Experimentally, bulk Al2O3 (θ, C2/m) has a band gap of 7.4 eV. According to PBE+D3, the (100) facet of θ-Al2O3 (11.5 Å thick film) has a computed band gap E_g of 4.37 eV. When Si2N2O (Cmc21) is measured, a = 8.871, b = 5.491, c = 4.85 Å (diffraction, on the paper's own axes). According to GGA-PBE, sinoite (Si2N2O) has an a-axis lattice constant of 8.966 Å, a unit-cell edge length b of 5.548 Å and a c-axis lattice parameter of 4.896 Å. At the r2SCAN meta-GGA level, NaAg2 (space group P6/mmm) shows an electronic density of states near the Fermi level (within about 0.4 eV) of 0.261 states/eV per atom. At the rev-vdW-DF2 level, SnGe3SSe3 (space group Pm) shows a bulk elastic modulus of 29 GPa. As measured, Ca3NBi (Pm-3m) has a volume of 23.36 Å³/atom (diffraction). At the optB88-vdW level, antiperovskite Ca3NBi shows a volume per atom of 23.7 A^3/atom. According to GGA-PBEsol, W2MoReS8 (space group Pm) (remark: doubtful: it includes the strain energy of another functional's geometry) has a ΔE_f of -0.77 eV/atom. According to DFT-LDA, the (110) facet of AgCuAl2 (space group Pmmm) (10.2 Å thick film) has an electronic density of states near the Fermi level (within about 0.2 eV) of 0.363 states/eV per atom. At the PET-OMAD-S (machine-learned potential) level, W2TiSnS8 (space group C2/m) shows a bulk elastic modulus of 43 GPa.